Relaxed structures from a DFT study of Be on Hf's site in HfSiO4 (I41/amd)

They can include metastable forms and reference structures, such as a clean host or a free molecule. Learned potentials proposed many of the starting structures, and made any amorphous part.

A periodic cell (BeHf41O168Si42, charge +2), relaxed in r2SCAN:
252
Lattice="-13.1625 0 5.9708 -6.5812 -13.1625 0 3.2906 3.2906 14.927" pbc="T T T"
O -4.554 -8.348 0.304
Si -3.354 -4.957 0.763
O -6.469 -10.327 1.105
O -6.582 -12.749 1.152
O -9.851 -12.716 1.814
O -3.277 -6.174 1.829
O -3.349 -3.721 1.821
Si -6.549 -11.51 2.218
Hf -3.272 -1.633 2.219
O -1.217 -1.654 2.648
O -5.357 -1.472 2.571
Si -6.591 -4.245 2.738
O -7.918 -8.215 2.818
O -5.291 -8.242 2.776
O -11.94 -11.532 3.326
O -7.781 -11.49 3.284
O -7.841 -5.086 3.287
O -5.343 -5.091 3.283
Si -6.578 -1.554 3.625
Hf -9.849 -11.517 3.725
Si -6.59 -8.256 3.699
Hf -9.895 -4.951 3.748
Hf -3.286 -4.963 3.734
O -6.584 -3.134 4.101
O -9.825 -2.866 4.134
O -3.343 -2.864 4.124
O -3.295 -0.431 4.14
O -9.95 -9.458 4.187
O -9.957 -7.006 4.198
O -3.251 -7.006 4.177
O -6.584 -9.467 4.825
O -13.171 -9.447 4.807
O -13.179 -7.009 4.827
O -0.009 -0.43 4.806
O -6.58 -7.074 4.87
O -6.576 -0.572 4.886
Hf -13.152 -11.491 5.223
Hf -6.575 -11.513 5.213
Hf -13.186 -4.946 5.243
Si -9.842 -1.659 5.226
Si -3.318 -1.655 5.214
Si -9.908 -8.237 5.26
Hf -6.587 -5.122 5.289
O -17.647 -11.538 5.624
O -15.216 -11.531 5.636
O -11.097 -11.543 5.644
O -8.659 -11.523 5.623
O -11.103 -4.915 5.648
O -8.657 -4.945 5.648
O -4.522 -4.942 5.649
O -2.081 -4.915 5.643
O -15.261 -8.229 6.31
O -11.114 -8.231 6.346
O -8.674 -8.234 6.317
O -4.502 -8.235 6.317
O -11.065 -1.659 6.302
O -8.609 -1.692 6.295
O -4.547 -1.686 6.293
O -2.102 -1.653 6.3
Si -16.435 -11.534 6.716
Si -9.87 -11.523 6.71
Hf -6.585 -8.279 6.719
Hf -13.194 -8.211 6.742
Si -9.884 -4.932 6.722
Si -3.294 -4.931 6.719
Hf -13.155 -1.666 6.719
Hf -6.581 -1.56 6.839
O -6.58 -3.691 7.041
O -13.164 -10.285 7.121
O -6.581 -10.322 7.135
O -13.187 -6.14 7.135
O -13.182 -3.722 7.132
O -0.005 0.413 7.132
O -6.584 -6.147 7.158
O -6.581 0.464 7.151
O -16.448 -10.323 7.803
O -9.869 -10.309 7.797
O -9.879 -6.145 7.803
O -3.293 -6.141 7.809
O -9.875 -3.716 7.803
O -3.29 -3.715 7.805
O -9.847 0.405 7.786
O -3.294 0.421 7.79
Si -13.162 -11.472 8.225
Hf -16.51 -8.239 8.244
Hf -9.884 -8.222 8.216
Hf -3.288 -8.23 8.205
Si -13.175 -4.93 8.221
Si -6.582 -4.879 8.183
Hf -9.886 -1.649 8.222
Hf -3.273 -1.641 8.203
Si 0 1.625 8.211
O -14.388 -8.222 8.627
O -11.955 -8.207 8.642
O -7.8 -8.238 8.62
O -5.361 -8.231 8.623
O -11.95 -1.654 8.619
O -1.219 -1.654 8.626
O -7.789 -1.619 8.648
O -5.364 -1.607 8.646
O -18.513 -11.537 9.284
O -14.373 -11.498 9.301
O -11.943 -11.491 9.293
O -14.386 -4.918 9.299
O -11.953 -4.927 9.294
O -7.794 -4.875 9.266
O -5.367 -4.875 9.268
O -1.216 1.637 9.29
O 1.214 1.634 9.293
Hf -16.45 -11.512 9.707
Hf -9.87 -11.498 9.685
Si -13.179 -8.205 9.71
Si -6.582 -8.225 9.695
Hf -9.886 -4.926 9.695
Hf -3.283 -4.931 9.678
Si -13.167 -1.646 9.703
Si -6.577 -1.614 9.735
Si 0 -1.648 9.706
O -16.412 -9.459 10.143
O -9.874 -9.428 10.119
O -9.861 -6.989 10.114
O -3.268 -6.995 10.136
O -9.874 -2.853 10.12
O -3.315 -2.858 10.125
O -9.878 -0.427 10.116
O -3.275 -0.416 10.121
O -13.167 -9.42 10.794
O -6.578 -9.435 10.785
O -13.177 -6.99 10.795
O -6.58 -6.996 10.763
O -13.165 -2.858 10.787
O -6.565 -2.836 10.793
O -6.581 -0.4 10.804
O -0.018 -0.436 10.791
Hf -6.597 -4.927 11.146
Hf -13.172 -11.477 11.2
Si -16.445 -8.234 11.208
Si -9.868 -8.203 11.192
Si -3.28 -8.236 11.189
Hf -13.168 -4.926 11.21
Si -9.881 -1.636 11.2
Si -3.301 -1.635 11.185
Hf 0.005 1.647 11.185
O -17.668 -11.525 11.611
O -15.23 -11.526 11.621
O -4.52 -4.99 11.612
O -11.083 -4.914 11.617
O -8.642 -4.915 11.601
O 2.072 1.626 11.607
O -4.511 1.679 11.602
O -2.068 1.681 11.6
O -2.081 -4.844 11.657
O -15.236 -8.224 12.299
O -11.08 -8.188 12.277
O -8.647 -8.199 12.269
O -4.495 -8.23 12.273
O -2.112 -1.664 12.315
O -11.088 -1.644 12.287
O -8.656 -1.628 12.275
O -4.507 -1.591 12.291
Hf -13.164 -8.204 12.693
Hf -6.575 -8.232 12.68
Si -3.309 -5.056 12.663
Si -9.859 -4.903 12.683
Hf 0.012 -1.66 12.684
Hf -13.168 -1.644 12.68
Hf -6.611 -1.602 12.686
Si -9.872 1.645 12.689
Si -3.289 1.739 12.652
O -13.165 -10.283 13.1
O -6.56 -10.304 13.092
O -13.162 -6.136 13.115
O -6.558 -6.131 13.078
O -13.165 -3.709 13.113
O -6.56 -3.675 13.069
O -6.562 0.441 13.114
O -0.033 0.412 13.103
O -3.158 -6.218 13.749
O -16.455 -10.304 13.771
O -9.867 -10.236 13.751
O -9.837 -6.109 13.775
O -9.824 -3.697 13.775
O -3.597 -3.743 13.821
O -9.866 0.432 13.775
O -3.288 0.52 13.755
Si -6.603 -4.893 14.101
Hf -3.313 -1.417 14.12
Hf -3.284 -8.327 14.164
Hf -9.863 -8.156 14.168
Si -13.153 -4.922 14.196
Hf -9.869 -1.628 14.194
Si 0.006 1.64 14.17
Si -6.582 1.667 14.18
O -14.375 -8.218 14.598
O -11.937 -8.198 14.596
O -7.778 -8.195 14.583
O -5.347 -8.208 14.585
O -11.942 -1.646 14.605
O -7.75 -1.629 14.589
O -5.289 -1.674 14.664
O -1.347 -1.72 14.674
O -3.932 -4.265 15.144
O -5.278 -4.862 15.192
O -5.352 1.663 15.236
O -1.223 1.659 15.23
Be -2.639 -5.793 15.281
O -14.37 -4.926 15.285
O -11.927 -4.916 15.269
O -7.686 -4.94 15.279
O 1.219 1.633 15.256
O -7.792 1.655 15.265
Hf -3.286 1.788 15.635
Si -13.158 -8.213 15.672
Si -6.563 -8.199 15.67
Hf -9.85 -4.904 15.684
Si -6.555 -1.649 15.7
Hf -9.874 1.649 15.667
O -9.857 -9.361 16.043
O -16.457 -9.444 16.077
O -9.857 -6.958 16.101
O -9.854 -2.847 16.089
O -9.866 -0.424 16.091
O -3.303 -0.392 16.159
O -13.16 -9.433 16.749
O -13.16 -7.001 16.757
O -6.555 -6.981 16.75
O -13.169 -2.857 16.77
O -6.61 -2.869 16.769
O -6.55 -0.421 16.761
Si -9.857 -8.182 17.166
Hf -13.144 -4.935 17.18
Si -9.872 -1.636 17.174
Hf -6.596 1.661 17.156
Hf -6.554 -4.924 17.273
O -4.51 1.822 17.501
O -11.091 -4.909 17.585
O -8.667 -4.92 17.58
O -8.654 1.632 17.58
O -15.226 -8.277 18.239
O -11.068 -8.245 18.25
O -11.099 -1.651 18.247
O -8.668 -1.634 18.261
Hf -13.154 -8.24 18.654
Si -9.875 -4.926 18.667
Si -9.873 1.606 18.651
O -13.148 -6.162 19.055
O -13.194 -3.725 19.098
O -6.566 2.851 19.075
O -9.878 0.404 19.741
O -9.869 2.818 19.736
Si -13.174 -4.965 20.158
O -12.025 -1.637 20.553

A periodic cell (BeHf41O168Si42, charge +1, atomic moments summing to 0.9 μB), relaxed in r2SCAN with forces of up to 0.10 eV/Å left:
252
Lattice="-13.1625 0 5.9708 -6.5812 -13.1625 0 3.2906 3.2906 14.927" pbc="T T T"
O -4.499 -8.394 0.325
Si -3.341 -4.947 0.76
O -6.584 -12.717 1.15
O -6.466 -10.283 1.107
O -9.854 -12.725 1.805
O -3.274 -6.167 1.823
O -3.34 -3.715 1.822
Si -6.552 -11.47 2.212
Hf -3.274 -1.626 2.221
O -1.217 -1.637 2.641
O -5.36 -1.475 2.573
Si -6.594 -4.246 2.738
O -7.914 -8.205 2.847
O -5.286 -8.224 2.772
O -11.955 -11.542 3.324
O -7.784 -11.467 3.281
O -7.843 -5.085 3.289
O -5.341 -5.083 3.283
Si -6.583 -1.553 3.624
Hf -9.858 -11.5 3.718
Si -6.581 -8.241 3.703
Hf -9.9 -4.96 3.739
Hf -3.288 -4.956 3.733
O -6.589 -3.133 4.104
O -9.83 -2.861 4.13
O -3.337 -2.856 4.126
O -3.296 -0.426 4.14
O -9.939 -9.463 4.179
O -9.946 -6.989 4.189
O -3.249 -6.996 4.176
O -6.563 -9.454 4.829
O -13.159 -9.44 4.801
O -13.162 -6.997 4.82
O -0.013 -0.419 4.804
O -6.563 -7.06 4.877
O -6.586 -0.569 4.884
Hf -13.153 -11.485 5.217
Hf -6.581 -11.499 5.207
Si -9.895 -8.23 5.231
Hf -13.184 -4.929 5.237
Si -9.845 -1.656 5.223
Si -3.32 -1.646 5.216
Hf -6.591 -5.111 5.298
O -17.646 -11.531 5.621
O -15.216 -11.525 5.635
O -11.101 -11.538 5.641
O -8.657 -11.518 5.622
O -11.104 -4.903 5.645
O -4.526 -4.929 5.649
O -2.084 -4.907 5.641
O -8.654 -4.934 5.652
O -15.231 -8.218 6.293
O -11.101 -8.224 6.329
O -8.667 -8.225 6.305
O -4.5 -8.225 6.316
O -11.066 -1.65 6.301
O -8.612 -1.692 6.294
O -4.554 -1.683 6.289
O -2.108 -1.645 6.307
Si -16.436 -11.528 6.715
Si -9.872 -11.517 6.704
Hf -6.585 -8.271 6.717
Hf -13.179 -8.202 6.731
Si -9.885 -4.924 6.719
Si -3.298 -4.92 6.717
Hf -13.158 -1.639 6.714
Hf -6.584 -1.558 6.84
O -13.163 -10.281 7.118
O -6.583 -10.313 7.134
O -13.182 -6.127 7.129
O -13.184 -3.703 7.127
O -6.582 -3.687 7.054
O -0.008 0.421 7.13
O -6.585 -6.139 7.168
O -6.584 0.466 7.152
O -16.431 -10.326 7.809
O -9.87 -10.304 7.791
O -9.88 -6.138 7.798
O -3.299 -6.131 7.804
O -9.878 -3.708 7.8
O -3.299 -3.706 7.804
O -9.85 0.408 7.781
O -3.3 0.426 7.784
Si -13.164 -11.467 8.222
Hf -16.503 -8.239 8.229
Hf -9.881 -8.216 8.198
Hf -3.294 -8.219 8.201
Si -13.176 -4.915 8.212
Si -6.585 -4.875 8.202
Hf -9.886 -1.643 8.22
Hf -3.279 -1.634 8.207
Si -0.004 1.633 8.208
O -14.384 -8.217 8.62
O -11.951 -8.204 8.634
O -7.803 -8.229 8.618
O -5.366 -8.225 8.621
O -11.95 -1.634 8.615
O -5.368 -1.611 8.65
O -1.226 -1.645 8.626
O -7.793 -1.62 8.65
O -18.514 -11.519 9.281
O -14.374 -11.5 9.301
O -11.944 -11.489 9.29
O -14.388 -4.91 9.293
O -11.955 -4.916 9.285
O -7.801 -4.869 9.278
O -5.37 -4.87 9.284
O -1.219 1.645 9.287
O 1.21 1.646 9.292
Hf -16.453 -11.504 9.704
Hf -9.873 -11.492 9.681
Si -13.177 -8.204 9.704
Si -6.586 -8.214 9.695
Hf -9.888 -4.92 9.695
Hf -3.29 -4.92 9.685
Si -13.169 -1.631 9.697
Si -6.581 -1.62 9.74
Si -0.005 -1.638 9.705
O -16.413 -9.452 10.141
O -9.874 -9.425 10.11
O -9.868 -6.987 10.108
O -3.289 -6.986 10.127
O -9.882 -2.843 10.116
O -3.306 -2.846 10.127
O -9.875 -0.419 10.113
O -3.287 -0.408 10.114
O -13.168 -9.42 10.787
O -6.582 -9.426 10.782
O -13.176 -6.987 10.786
O -6.582 -6.986 10.762
O -13.17 -2.845 10.779
O -6.574 -2.837 10.806
O -6.583 -0.403 10.804
O -0.013 -0.423 10.786
Hf -13.173 -11.483 11.199
Si -16.446 -8.225 11.204
Si -9.875 -8.202 11.185
Si -3.289 -8.218 11.191
Hf -13.173 -4.92 11.197
Hf -6.606 -4.922 11.198
Si -9.883 -1.628 11.198
Si -3.299 -1.62 11.188
Hf 0 1.658 11.188
O -17.672 -11.518 11.609
O -15.235 -11.52 11.618
O -11.099 -4.908 11.597
O -8.667 -4.907 11.605
O -4.514 -4.942 11.638
O -2.072 -4.884 11.62
O 2.07 1.649 11.607
O -4.513 1.676 11.6
O -2.073 1.679 11.598
O -15.236 -8.218 12.294
O -11.09 -8.199 12.265
O -8.656 -8.196 12.264
O -4.502 -8.203 12.277
O -11.098 -1.624 12.277
O -8.661 -1.629 12.276
O -4.505 -1.592 12.29
O -2.102 -1.619 12.3
Si -16.459 -11.511 12.688
Hf -13.167 -8.204 12.685
Hf -6.583 -8.207 12.682
Si -3.283 -5.023 12.665
Si -9.889 -4.898 12.682
Hf -0.001 -1.651 12.687
Hf -13.171 -1.634 12.677
Hf -6.605 -1.628 12.699
Si -3.293 1.725 12.655
O -13.174 -10.286 13.095
O -6.568 -10.294 13.09
O -13.167 -6.132 13.105
O -6.601 -6.128 13.074
O -13.17 -3.702 13.102
O -6.576 -3.699 13.093
O -6.572 0.439 13.11
O -0.024 0.424 13.098
O -9.873 -10.243 13.748
O -16.458 -10.295 13.77
O -3.173 -6.165 13.769
O -9.905 -6.117 13.754
O -9.894 -3.681 13.757
O -3.333 -3.654 13.754
O -9.873 0.44 13.773
O -3.292 0.509 13.758
Hf -3.31 -1.45 14.138
Hf -3.287 -8.27 14.177
Hf -9.874 -8.153 14.163
Si -13.168 -4.916 14.184
Si -6.622 -4.919 14.174
Hf -9.879 -1.626 14.191
Si -6.588 1.663 14.176
Si 0.004 1.651 14.166
O -14.384 -8.212 14.595
O -11.949 -8.209 14.586
O -7.792 -8.201 14.579
O -5.357 -8.2 14.586
O -5.306 -1.664 14.646
O -11.953 -1.635 14.597
O -7.766 -1.621 14.587
O -1.32 -1.688 14.659
O -3.473 -3.98 15.123
O -7.868 -4.927 15.201
O -5.358 1.668 15.233
O -1.224 1.659 15.229
Be -2.71 -5.648 15.316
O -14.387 -4.918 15.265
O -11.956 -4.911 15.27
O -5.459 -4.947 15.293
O 1.216 1.645 15.252
O -7.798 1.66 15.263
Hf -3.291 1.779 15.629
Si -13.165 -8.213 15.667
Si -6.577 -8.204 15.666
Hf -9.866 -4.898 15.687
Si -6.563 -1.642 15.691
Hf -9.878 1.659 15.665
O -9.867 -9.368 16.04
O -16.461 -9.43 16.081
O -9.883 -6.965 16.094
O -9.879 -2.828 16.085
O -9.875 -0.408 16.092
O -3.306 -0.396 16.16
O -13.171 -9.43 16.748
O -13.162 -6.998 16.746
O -6.551 -0.408 16.749
O -6.609 -7.008 16.762
O -13.176 -2.849 16.769
O -6.644 -2.845 16.769
Si -9.868 -8.185 17.16
Hf -13.141 -4.932 17.17
Hf -6.512 -4.924 17.171
Si -9.883 -1.622 17.172
Hf -6.599 1.661 17.155
O -4.513 1.82 17.498
O -11.091 -4.9 17.595
O -8.655 -4.915 17.568
O -8.658 1.653 17.58
O -15.233 -8.241 18.239
O -11.077 -8.245 18.247
O -11.107 -1.637 18.249
O -8.678 -1.612 18.259
Hf -13.161 -8.233 18.652
Si -9.854 -4.918 18.657
Si -9.876 1.638 18.654
O -13.132 -6.16 19.045
O -13.208 -3.722 19.099
O -6.565 2.858 19.074
O -9.881 0.432 19.74
O -9.87 2.851 19.739
Si -13.154 -4.969 20.153
O -12.012 -1.631 20.552

A periodic cell (BeHf15O64Si16, charge -2), relaxed in r2SCAN with forces of up to 0.11 eV/Å left:
96
Lattice="6.5812 -6.5812 5.9708 6.5812 6.5812 5.9708 -6.5812 -6.5812 5.9708" pbc="T T T"
O -1.212 -1.606 2.673
O 1.234 -1.6 2.662
Si 0.018 -1.625 3.736
Hf 3.309 1.668 3.729
O 3.284 -2.87 4.133
O 3.34 -0.434 4.16
O 0.041 -2.857 4.794
O 0.043 -0.403 4.803
Hf 0.001 -4.943 5.223
Si 3.322 -1.665 5.226
O -4.519 -4.921 5.643
O -2.083 -4.937 5.642
O 2.074 -4.936 5.643
O 4.506 -4.929 5.633
O 2.065 1.637 5.637
O 4.49 1.658 5.628
Be 5.973 -2.446 6.289
O 4.551 -1.78 6.296
O 2.112 -1.63 6.305
Si -3.299 -4.935 6.721
Si 3.291 -4.94 6.718
Hf 0.016 -1.648 6.724
Si 3.289 1.635 6.712
Hf 6.577 4.934 6.722
O 6.588 -6.126 7.119
O 0.01 -3.73 7.106
O 6.467 -3.704 7.081
O 6.562 0.526 7.077
O 0.003 -6.159 7.157
O 6.589 2.956 7.215
O -3.3 -6.16 7.79
O 3.288 -6.161 7.788
O -3.282 -3.734 7.804
O 3.299 -3.73 7.801
O 3.297 0.422 7.793
O 3.292 2.852 7.793
Hf -3.282 -8.227 8.208
Hf 3.29 -8.231 8.219
Si 0 -4.924 8.219
Si 6.556 -4.891 8.188
Hf 3.342 -1.654 8.234
Si 6.581 1.654 8.197
O -1.215 -8.271 8.592
O 1.22 -8.302 8.623
O -1.222 -1.662 8.603
O 1.218 -1.665 8.63
O 5.258 -1.659 8.792
O 7.911 -1.645 8.843
O -1.242 -4.876 9.253
O 1.242 -4.88 9.255
O 5.355 -4.929 9.284
O 7.788 -4.88 9.253
O 7.794 1.637 9.301
O 5.369 1.656 9.305
Si -0.006 -8.202 9.699
Hf 3.269 -4.938 9.707
Si -0.018 -1.684 9.694
Si 6.574 -1.633 9.692
Hf 9.862 1.625 9.696
Hf 3.307 1.651 9.701
O 3.317 -9.444 10.104
O 3.284 -7.016 10.102
O 3.243 -2.87 10.14
O 3.234 -0.407 10.142
O 9.918 -2.882 10.152
O 9.929 -0.4 10.158
O -0.015 -6.877 10.554
O -0.102 -9.435 10.777
O -0.01 -2.868 10.808
O 6.562 -2.853 10.812
O -0.008 -0.441 10.763
O 6.559 -0.421 10.816
Hf 0.005 -11.56 11.17
Si 3.311 -8.228 11.21
Hf 6.582 -4.914 11.184
Si 3.272 -1.64 11.196
Si 9.882 -1.644 11.191
Hf -0.001 -5.017 11.255
O 2.093 -4.926 11.599
O 4.517 -4.946 11.614
O 4.603 -8.212 12.201
O 2.162 -8.256 12.313
O 2.067 -1.632 12.285
O 4.493 -1.641 12.268
O 8.659 -1.645 12.271
O 11.085 -1.638 12.296
Si 3.294 -4.939 12.686
Hf 6.579 -1.649 12.676
O 6.601 -6.155 13.105
O 6.58 -3.73 13.096
O 3.311 -6.136 13.78
O 3.285 -3.714 13.755
Hf 3.187 -8.229 14.129
Si 6.584 -4.94 14.175
O 5.369 -4.945 15.254
O 7.798 -4.924 15.26

A periodic cell (BeHf15O64Si16, charge +2), relaxed in HSE06 with forces of up to 0.18 eV/Å left:
96
Lattice="6.5812 -6.5812 5.9708 6.5812 6.5812 5.9708 -6.5812 -6.5812 5.9708" pbc="T T T"
O -1.22 -1.451 2.613
O 1.219 -1.466 2.604
Si 0.002 -1.553 3.65
Hf 3.281 1.688 3.725
O 0.003 -3.132 4.108
O 3.248 -2.83 4.129
O 3.306 -0.387 4.125
O 0.04 -0.58 4.911
Si 3.241 -1.598 5.156
Hf 0.006 -5.105 5.291
O -4.486 -4.902 5.644
O 2.111 1.646 5.645
O -2.054 -4.91 5.653
O 2.073 -4.917 5.661
O 4.508 -4.872 5.654
O 4.576 1.623 5.704
O 4.606 -1.566 6.213
O 5.894 -0.962 6.166
O 2.154 -1.672 6.328
Si -3.274 -4.915 6.723
Si 3.296 -4.895 6.732
Si 3.316 1.646 6.741
Hf 6.569 5.075 6.721
Hf -0.005 -1.562 6.85
O 6.571 -6.054 7.118
O 0.029 -3.686 7.059
O 6.698 -3.656 7.116
O -0.024 -6.136 7.181
O 6.574 2.9 7.221
O -3.254 -6.13 7.793
O 3.281 -6.109 7.814
O -3.295 -3.716 7.818
O 3.316 -3.686 7.813
O 3.277 0.423 7.802
O 3.313 2.87 7.806
Hf -3.293 -8.212 8.172
Hf 3.284 -8.198 8.22
Si 0.003 -4.869 8.193
Si 6.609 -4.848 8.208
Hf 3.337 -1.625 8.317
O -1.217 -1.602 8.648
O -1.224 -8.299 8.654
O 1.202 -8.104 8.694
O 1.198 -1.598 8.652
Si 6.583 2.343 8.72
O 5.251 -1.641 8.804
O 7.865 -1.638 8.753
O 1.187 -4.897 9.314
O 5.394 -4.903 9.291
O 7.793 -4.944 9.314
O -1.194 -4.832 9.294
O 5.345 1.493 9.264
O 7.827 1.5 9.265
Si -0.019 -8.307 9.7
Hf 3.312 -4.934 9.705
Si 6.575 -1.659 9.677
Si -0.013 -1.566 9.713
Hf 3.291 1.64 9.713
Hf 9.877 1.631 9.712
O 3.348 -9.427 10.092
O 3.284 -7.002 10.155
O 3.195 -2.88 10.172
O 9.915 -2.856 10.165
O 3.231 -0.424 10.166
O 9.906 -0.412 10.164
O 0.172 -9.445 10.798
O 6.589 -2.87 10.805
O -0.006 -2.765 10.811
O 6.588 -0.488 10.848
O -0.013 -0.382 10.8
O -0.367 -7.025 10.863
Hf -0.014 -4.707 11.145
Hf 0.001 -11.514 11.2
Si 3.322 -8.244 11.205
Hf 6.585 -4.896 11.206
Si 3.269 -1.649 11.219
Si 9.87 -1.632 11.223
O 4.455 -4.924 11.607
O 1.964 -5.024 11.692
Be 0.677 -9.014 12.318
O 2.072 -8.314 12.256
O 4.547 -8.266 12.265
O 4.492 -1.652 12.287
O 2.057 -1.633 12.289
O 8.662 -1.636 12.313
O 11.088 -1.627 12.292
Si 3.244 -4.956 12.703
Hf 6.579 -1.659 12.679
O 6.568 -6.105 13.117
O 6.609 -3.701 13.116
O 3.335 -6.166 13.772
O 3.234 -3.727 13.765
Hf 3.217 -8.217 14.224
Si 6.587 -4.899 14.201
O 5.377 -4.872 15.275
O 7.798 -4.935 15.265

A periodic cell (BeHf15O64Si16, charge +1, net moment 1 μB), relaxed in HSE06 with forces of up to 0.18 eV/Å left:
96
Lattice="6.5812 -6.5812 5.9708 6.5812 6.5812 5.9708 -6.5812 -6.5812 5.9708" pbc="T T T"
O 1.208 -1.453 2.597
O -1.224 -1.45 2.589
Si -0.012 -1.535 3.641
Hf 3.275 1.638 3.739
O -0.019 -3.117 4.103
O 3.214 -2.853 4.114
O 3.273 -0.433 4.147
O -0.049 -0.538 4.878
Si 3.202 -1.656 5.224
Hf -0.001 -5.093 5.302
O -4.49 -4.916 5.65
O 2.101 1.64 5.643
O -2.062 -4.932 5.661
O 2.066 -4.941 5.662
O 4.498 -4.891 5.659
O 4.568 1.606 5.697
O 1.921 -1.721 6.211
O 6.405 -0.69 6.154
O 4.364 -1.651 6.326
Si -3.282 -4.931 6.731
Si 3.285 -4.918 6.734
Si 3.309 1.632 6.734
Hf 6.583 5.088 6.71
Hf -0.016 -1.551 6.846
O 6.565 -6.036 7.116
O -0.01 -3.699 7.064
O 6.695 -3.632 7.116
O -0.015 -6.137 7.193
O 6.568 2.908 7.22
O -3.26 -6.145 7.804
O 3.276 -6.136 7.811
O -3.285 -3.74 7.83
O 3.26 -3.729 7.828
O 3.225 0.432 7.81
O 3.325 2.862 7.789
Hf -3.298 -8.225 8.213
Hf 3.292 -8.218 8.207
Si -0.007 -4.867 8.204
Si 6.602 -4.824 8.204
Hf 3.389 -1.645 8.206
O 1.213 -1.593 8.642
O -1.216 -8.24 8.686
O 1.214 -8.16 8.658
O -1.214 -1.602 8.671
Si 6.571 2.357 8.721
O 5.263 -1.64 8.832
O 7.868 -1.634 8.755
O 1.184 -4.876 9.312
O 5.384 -4.881 9.281
O 7.784 -4.938 9.309
O -1.2 -4.849 9.307
O 5.34 1.497 9.264
O 7.815 1.515 9.266
Si 0.013 -8.292 9.697
Hf 3.301 -4.931 9.705
Si 6.586 -1.654 9.69
Si 0.014 -1.556 9.711
Hf 3.279 1.612 9.71
Hf 9.871 1.636 9.712
O 3.361 -9.443 10.083
O 3.265 -7.021 10.156
O 3.22 -2.895 10.176
O 9.912 -2.875 10.16
O 3.249 -0.427 10.166
O 9.904 -0.423 10.158
O 0.144 -9.41 10.814
O -0.059 -6.941 10.82
O 6.605 -2.869 10.811
O 0.011 -2.758 10.809
O 0.007 -0.365 10.796
O 6.602 -0.478 10.857
Hf -0.005 -11.481 11.21
Si 3.325 -8.267 11.201
Hf 6.574 -4.903 11.203
Hf -0.013 -4.706 11.163
Si 3.285 -1.656 11.208
Si 9.876 -1.647 11.211
O 4.457 -4.938 11.606
O 1.975 -5.007 11.689
Be 0.613 -8.914 12.339
O 2.104 -8.374 12.269
O 4.543 -8.28 12.266
O 4.499 -1.655 12.298
O 2.071 -1.636 12.288
O 8.67 -1.646 12.301
O 11.098 -1.635 12.274
Si 3.25 -4.962 12.702
Hf 6.583 -1.661 12.678
O 6.558 -6.093 13.124
O 6.586 -3.696 13.118
O 3.328 -6.174 13.769
O 3.245 -3.735 13.762
Hf 3.224 -8.239 14.219
Si 6.576 -4.89 14.205
O 5.371 -4.864 15.282
O 7.786 -4.899 15.272

A periodic cell (BeHf15O64Si16), relaxed in HSE06:
96
Lattice="6.5812 -6.5812 5.9708 6.5812 6.5812 5.9708 -6.5812 -6.5812 5.9708" pbc="T T T"
O -1.19 -1.727 2.661
O 1.244 -1.701 2.707
Si 0.002 -1.678 3.747
Hf 3.285 1.634 3.74
O 3.372 -2.842 4.184
O 3.283 -0.428 4.167
O -0.045 -0.47 4.83
O -0.036 -2.862 4.861
Hf -0.001 -4.962 5.222
Si 3.339 -1.624 5.257
O 4.492 -4.95 5.622
O -4.477 -4.945 5.639
O 2.072 -4.884 5.632
O 4.522 1.61 5.637
O -2.068 -4.918 5.658
O 2.09 1.645 5.651
O 2.095 -1.669 6.316
O 4.543 -1.505 6.335
Si -3.284 -4.923 6.732
Si 3.293 -4.912 6.699
Hf 0.028 -1.656 6.713
Si 3.309 1.631 6.72
Hf 6.623 4.926 6.741
O 0.05 -6.15 7.113
O 6.591 -3.82 7.087
O 6.438 0.395 7.113
O 6.614 2.814 7.116
O 6.604 -6.249 7.217
O -0.035 -3.723 7.168
Be 5.739 -0.998 7.186
O -3.28 -6.147 7.805
O 3.287 -6.133 7.752
O -3.297 -3.728 7.833
O 3.317 -3.701 7.788
O 3.312 0.421 7.803
O 3.328 2.847 7.784
Hf -3.255 -8.22 8.248
Hf 3.333 -8.227 8.151
Si 0.023 -4.961 8.213
Si 6.601 -4.949 8.199
Si 6.559 1.61 8.206
Hf 3.267 -1.645 8.255
O 1.258 -8.302 8.52
O 1.222 -1.652 8.629
O -1.175 -1.639 8.594
O 5.393 -1.533 8.63
O -1.16 -8.08 8.683
O 7.938 -1.658 8.73
O -1.159 -5.06 9.332
O 7.798 -4.962 9.318
O 1.24 -4.917 9.283
O 5.388 -4.943 9.298
O 5.36 1.648 9.296
O 7.781 1.617 9.272
Si 0.1 -8.395 9.642
Hf 3.332 -4.912 9.678
Si 6.653 -1.652 9.666
Si 0.01 -1.638 9.71
Hf 3.263 1.65 9.71
Hf 9.896 1.65 9.705
O 3.358 -6.979 9.996
O 3.179 -9.414 10.087
O 3.327 -2.842 10.133
O 3.296 -0.434 10.143
O 9.997 -2.877 10.158
O 9.958 -0.428 10.155
O -0.043 -9.66 10.523
O 0.58 -7.179 10.766
O 0.007 -2.881 10.763
O 6.562 -2.861 10.759
O 0.019 -0.463 10.813
O 6.606 -0.449 10.775
Si 3.082 -8.137 11.063
Hf 0.033 -4.897 11.201
Hf 6.58 -4.94 11.191
Si 9.935 -1.651 11.208
Si 3.32 -1.639 11.226
Hf 0 -11.497 11.268
O 4.499 -4.956 11.619
O 2.087 -4.929 11.617
O 1.519 -7.817 11.67
O 8.694 -1.661 12.23
O 4.066 -8.223 12.319
O 2.109 -1.669 12.3
O 11.128 -1.657 12.295
O 4.529 -1.638 12.306
Si 3.294 -4.943 12.706
Hf 6.614 -1.653 12.654
O 6.587 -6.175 13.071
O 6.559 -3.74 13.113
O 3.225 -6.153 13.78
O 3.321 -3.72 13.781
Si 6.577 -4.977 14.181
Hf 3.307 -8.22 14.301
O 5.339 -5.06 15.207
O 7.819 -5.032 15.212
